Task: estimate the revPBE result for Hf₃Ge₂ in P4/mbm, No. 127.
Answer: energy of formation -0.66 eV/atom

Task: estimate the LAK result for BaCuTeF in P4/nmm, No. 129.
Answer: energy of formation -2.15 eV/atom

Task: estimate the r2SCAN+rVV10 result for Zr₅Pb₃ in P6₃/mcm, No. 193.
Answer: energy of formation -0.40 eV/atom
In experiments on it, the formation enthalpy is -404 kJ/mol (give or take 0.032, by direct synthesis calorimetry).

Task: estimate the vdW-DF-cx result for CsErZnTe₃ in Cmcm, No. 63.
Answer: energy of formation -1.09 eV/atom

Task: estimate the vdW-DF2 result for tantalum nickel sulfide in Cmcm, No. 63.
Answer: energy of formation -0.98 eV/atom

Task: estimate the DFT-r2SCAN result for C15 LaRu2 in Fd-3m.
Answer: energy of formation -0.10 eV/atom

Task: estimate the PBE+D3 result for spinel iron thiochromite in Fd-3m, No. 227 (remark: D3 may have made this false).
Answer: energy of formation -0.75 eV/atom
Experimentally, FeCr2S4 (Fd-3m) has a formation enthalpy of -488 kJ/mol (at 298 K, by galvanic cell measurements).

Q: What does MS2 give for BaMn₂P₂ in I4/mmm, No. 139?
A: The energy of formation is -0.86 eV/atom.

Q: What does r2SCAN+rVV10 give for fersmite (calcium metaniobate)?
A: The energy of formation is -3.17 eV/atom.
Measurements on CaNb2O6 (Pbcn) find a formation enthalpy of -2664 kJ/mol (powder, 298.15 K).

Q: What does rVV10 give for zircon gadolinium orthovanadate?
A: The energy of formation is -3.20 eV/atom.

Task: estimate the optB86b-vdW result for AlB2-type uranium diboride.
Answer: energy of formation -0.61 eV/atom
In the lab, it shows a formation enthalpy of -164.43 kJ/mol (298 K).

Task: estimate the rev-vdW-DF2 result for B2 ruthenium monoaluminide in Pm-3m, No. 221.
Answer: energy of formation -0.63 eV/atom
Experimentally, it has a formation enthalpy of -124 kJ/mol (give or take 0.017, by direct synthesis calorimetry).